Simulation summary

Pd3Cu2In2 (R-3m), +1% biaxial strain in the (0001) plane
functional: HSEsol
computed band-gap energy: 0.00 eV

Cs2AuAs (cesium gold arsenide) (No. 63), at the lattice parameters of Cs2AuSb
functional: DD-r²SCANH
computed band-gap energy: 1.51 eV

Zr10CrW intermetallic (No. 2)
functional: HSE12s
computed band-gap energy: 0.00 eV

scheelite VLuO4, +3% strain along the [110] axis, no transverse cell relaxation
functional: DFT-HSE06
computed band-gap energy: 4.03 eV
experimental value: unstrained VLuO4 (I41/amd): band gap = 3.87 eV (luminescence excitation spectra)

MgTa2S4 (magnesium tantalum sulfide) (No. 44), P = 8 GPa
functional: DFT-HSE06
computed band-gap energy: 0.57 eV

MnW5 intermetallic (No. 65), ↑↓↑↓ spin stacking of (010) planes
functional: DFT-PBEsol
computed band-gap energy: 0.00 eV

Ba2Co3Sb2O2 (I4/mmm)
functional: DFT-HSE06
computed band-gap energy: 0.00 eV

Ni2AgCu5 intermetallic (No. 12)
functional: HSE03
computed band-gap energy: 0.00 eV

Sn3HfO8 (C222)
functional: mBJ
computed band-gap energy: 4.20 eV

ordered HgS0.2Se0.2Te0.6 (No. 160), under biaxial strain of +0.8% in the (0001) plane
functional: DFT-HSE06
computed band-gap energy: 0.00 eV

Ba2GeSe4 (No. 11), under biaxial strain of +1% in the (100) plane
functional: GLLB-SC
computed band-gap energy: 2.82 eV

MnAlGe (manganese aluminum germanide) (No. 107)
functional: DFT-HSE06
computed band-gap energy: 1.85 eV
experimental value: MnAlGe (P4/nmm): band gap = 0 eV (metallic, no gap)

C4H5ClN2O4 (P21/c), at 4.5 GPa
functional: optB86b-vdW
computed band-gap energy: 3.15 eV

KCu4S3 (P4/mmm)
functional: HSE03
computed band-gap energy: 0.00 eV
experimental value: band gap = 0 eV (metallic, no gap)

FeNiCl6 (P-31m)
functional: r²SCAN+rVV10
computed band-gap energy: 0.00 eV

Ti5SnGa2O2 (titanium tin gallium oxide) (No. 38)
functional: optB88-vdW
computed band-gap energy: 0.00 eV

W5Co (Cmmm), -0.75% uniaxial strain along [100]
functional: DFT-HSE06
computed band-gap energy: 0.00 eV

TiSn2O6 (titanium tin oxide) (No. 163)
functional: DFT-HSE06
computed band-gap energy: 4.12 eV

C40H24S2 (No. 2)
functional: MN12-SX
computed band-gap energy: 1.26 eV
experimental value: C40H24S2 (P-1): optical gap = 1.81 eV (film, UV-vis absorption onset)

TaTi3Bi2P2 (tantalum titanium bismuth phosphide) (No. 156)
functional: DFT-HSE06
computed band-gap energy: 0.00 eV

BiNiRhSrSb (No. 129), +4.5% shear, axes [100] and [001]
functional: DFT-PBEsol
computed band-gap energy: 0.00 eV

RhPdAs (rhodium palladium arsenide) (No. 129), uniaxial strain ε = +0.8% along [100]
functional: DFT-HSE06
computed band-gap energy: 0.00 eV

Te2Se (No. 160), P = 1 GPa
functional: EV93
computed band-gap energy: 0.63 eV

LuF3 (lutetium fluoride) (No. 59), at the lattice parameters of LaF3
functional: DFT-HSE06
computed band-gap energy: 7.92 eV

CaAg2PbSSe3 (P1)
functional: DFT-HSE06
computed band-gap energy: 0.00 eV

TaNb6WC4 (tantalum niobium tungsten carbide) (No. 156)
functional: DFT-HSE06
computed band-gap energy: 0.00 eV

CaCoS2O8 (C2/m), +1% uniaxial strain along [100], other dimensions held
functional: GW (G0W0 from HSE06)
computed band-gap energy: 7.71 eV

TaWS2Te2 (P3m1), -3.6% biaxial strain in the (0001) plane, other dimensions held
functional: HSE06+D3(BJ)
computed band-gap energy: 0.00 eV

FeNi6Cu intermetallic (No. 123)
functional: DFT-PBEsol
computed band-gap energy: 0.00 eV

B20 CoGe (P213), -2.4% biaxial strain in the (001) plane
functional: sX-LDA
computed band-gap energy: 0.00 eV
experimental value: unstrained CoGe (P213): band gap = 0 eV (metallic, no gap)

Nb6NiAg intermetallic (No. 200)
functional: DFT-PBEsol
computed band-gap energy: 0.00 eV

LaYO3 (P-6m2), -0.8% biaxial strain in the (0001) plane
functional: DFT-HSE06
computed band-gap energy: 3.16 eV